{"formula": "GaS", "sg": "P63mc", "xc": "HSE06@PBE", "calculated direct gap E_g,dir [eV]": 2.413, "measured": "GaS (P63/mmc): smallest direct gap 2.92 eV (modulated reflectance at room temperature)"}
{"formula": "TiNiSi", "sg": "F-43m", "case": "+0.8% uniaxial strain along [111]", "xc": "DFT (PBE)", "calculated direct gap E_g,dir [eV]": 1.233}
{"formula": "MoSSe3W", "sg": "P3m1", "case": "biaxial ε_∥ = +3%, (0001) plane", "xc": "HSE06@PBE", "calculated direct gap E_g,dir [eV]": 1.452}
{"formula": "rutile GeO2", "sg": "P42/mnm", "case": "3 GPa", "xc": "HSE06@PBE", "calculated direct gap E_g,dir [eV]": 3.589, "measured": "GeO2 (rutile, P42/mnm) at ambient pressure: band gap 4.6 eV"}
{"formula": "SnSiO4", "sg": "I41md", "case": "on the lattice of SnGeO4", "xc": "DFT (PBE)", "remark": "doubtful", "calculated direct gap E_g,dir [eV]": 1.179}
{"formula": "Cd2Hg2SeTe3", "sg": "Cm", "case": "applied [100]–[010] shear of +3.38%", "xc": "HSE06 hybrid DFT", "calculated direct gap E_g,dir [eV]": 0.244}
{"formula": "Cd2IP", "case": "nanosheet", "xc": "PBE+D3(BJ)", "calculated direct gap E_g,dir [eV]": 0.579}
{"formula": "GeSi5", "sg": "Imm2", "case": "8 GPa", "xc": "HSE06@PBE", "calculated direct gap E_g,dir [eV]": 1.525}